Computed values

WC predicts that In3Al2P3As2 (space group Imm2) (biaxial ε∥ = +2%, (001) plane) has a computed bandgap energy of 0.73 eV.
r2SCAN+D3(BJ) gives CaTaNO2 (space group I4/mcm) a mean high-frequency relative permittivity of 6.998 and a direction-averaged n(0) of 2.645.
r2SCAN gives Ta2TiV2N5 (space group P3m1) an E_form of -1.35 eV atom⁻¹.
HSE06 gives ZrSe2 (space group R-3m) a computed lowest direct bandgap of 1.824 eV. Experiment gives ZrSe2 (P-3m1) a smallest direct gap of 1.61 eV.
HSE06 predicts that famatinite Cu3SbS4 (space group I-42m) (+2% uniaxial strain along [100]) has an average volume per atom of 19.8 A^3/atom. In experiments on unstrained Cu3SbS4 (I-42m), the volume is 19.49 Å³/atom (diffraction).
PBEsol0+SOC gives Cd2Mg5O7 (space group R3m) a computed bandgap energy of 2.22 eV.
r2SCAN+D3(BJ) predicts that CdI2-type stannic selenide ((0001) biaxial strain, ε∥ = +3%, ε⊥ = 0) has a strain energy of 19.08 meV per atom and a mean biaxial stress (tension positive) of 3.663 GPa.
HSE06 predicts that Y4Ru3In (space group P4/mmm) has a density of states within about 0.2 eV of the Fermi energy of 0.444 states/eV per atom.
HSE12s predicts that SrPd2SiAs (space group I4mm) has a density of states within about 0.2 eV of the Fermi energy of 0.340 states/eV per atom.
optB88-vdW+U predicts that InBr2Cl (space group P1) has a computed bandgap energy of 2.73 eV.
r2SCAN gives In3AlAs2Sb2 (space group Pmm2) a maximum first-shell Sb–neighbour separation r_max of 2.798 Å.
MACE-MPA-0 (machine-learned potential) gives MnPt8 (space group I4/mmm) a lowest optical-branch frequency at the BZ center (negative for an imaginary mode) of 79.98 cm-1.
r2SCAN predicts that InGaS2 (space group P21/m) (+2.4% biaxial strain in the (010) plane) has an average volume per atom of 29.6 A^3/atom.
r2SCAN predicts that Rb2AgAlCl6 (space group Fm-3m) has a low-frequency dielectric constant of 8.8.
r2SCAN predicts that Mg2CuAlSe4 (space group I-42m) has an average volume per atom of 23.9 A^3/atom.
optB88-vdW predicts that MgZn2S3 (space group Cmc2_1) has a computed bandgap energy of 2.60 eV.
revM11 gives YSc2AlN4 (space group R-3m) (at 6 GPa) a computed bandgap energy of 6.72 eV.
r2SCAN gives CsKGe2F6 (space group Pm) a mass per unit volume of 3.531 g/cm³, a mean nearest-neighbour (NN) spacing of 2.046 Å, a lattice parameter a of 5.035 Å, a unit cell dimension b of 5.791 Å, a c-axis lattice parameter of 7.364 Å and a β (conventional cell) of 109.1 °.
PBEsol gives CaSiTeO6 (space group P-6c2) a c33 of 160.2 GPa, a c44 of 32.97 GPa, a Poisson's ratio (Hill) of 0.297, a polycrystalline longitudinal sound velocity of 6.655 km/s, a polycrystalline shear wave velocity of 3.574 km/s and an elastic-constant Debye temperature TD of 520.0 K.
r2SCAN+D3(BJ) predicts that YHf2TaO8 (space group I-4m2) (remark: without LO-TO splitting) has a highest optical phonon frequency at Γ of 911 cm-1.
HISS predicts that YInGe2O7 (space group C2) ((001) biaxial strain, ε∥ = +2%, ε⊥ = 0) has a computed bandgap energy of 5.47 eV.
r2SCAN gives AgBiOSe (space group P4/nmm) (biaxial ε∥ = +3%, (110) plane) (remark: without LO-TO splitting) a highest optical phonon frequency at Γ of 413 cm-1.
HSE12s predicts that Mg2Y2HgAu3 (space group I4mm) has an average volume per atom of 21.3 A^3/atom.
r2SCAN predicts that Lu3NbO7 (space group Cmcm) has a computed bandgap energy of 3.10 eV. As measured, Lu3NbO7 (alloy, Fm-3m) has a band gap of 3.8 eV (absorption edge in optical transmission).
HSE06 gives HfZrTi2As2 (space group I4mm) an E_form of -1.09 eV atom⁻¹.
PET-OMat-S (machine-learned potential) gives Al5P3As2 (space group I-4m2) (remark: without LO-TO splitting) a highest optical phonon frequency at Γ of 457 cm-1.
r2SCAN gives alpha-stannous sulfide (space group Pnma) (at a pressure of 3 GPa) an elastic-constant Debye temperature TD of 256.5 K. When SnS (orthorhombic, Pnma) at ambient pressure is measured, the Debye temperature is 270 K (80 K).
r2SCAN gives ZrMoRu (space group I4mm) a mass per unit volume of 9.459 g/cm³, a mean nearest-neighbour (NN) spacing of 2.755 Å, a lattice parameter a of 3.220 Å, a c-axis lattice parameter of 9.761 Å and a mean bond length between the Mo site and its 13 nearest neighbours of 2.950 Å.
PBEsol predicts that Zn2CoNi (space group C2/m) has a density of states within about 0.2 eV of the Fermi energy of 0.731 states/eV per atom, a Fermi velocity averaged over the Fermi surface of 3.329 10⁵ m/s, a spin polarisation in the vicinity of the Fermi level of -34.71 %, a Voigt–Reuss–Hill shear modulus of 60.41 GPa, an isotropic Young's modulus in the Voigt–Reuss–Hill (VRH) scheme of 161.5 GPa and a largest on-site spin moment of 1.206 μB.
BEEF-vdW gives WCu2 (space group P6/mmm) an average volume per atom of 13.4 A^3/atom.
WC gives HfNbGe2 (space group R-3m) a density of states within about 0.2 eV of the Fermi energy of 0.572 states/eV per atom and a Fermi velocity averaged over the Fermi surface of 4.006 10⁵ m/s.
PET-OMat-S (machine-learned potential) gives Au3Ag2In (space group P-6m2) an E_form of 0.01 eV atom⁻¹.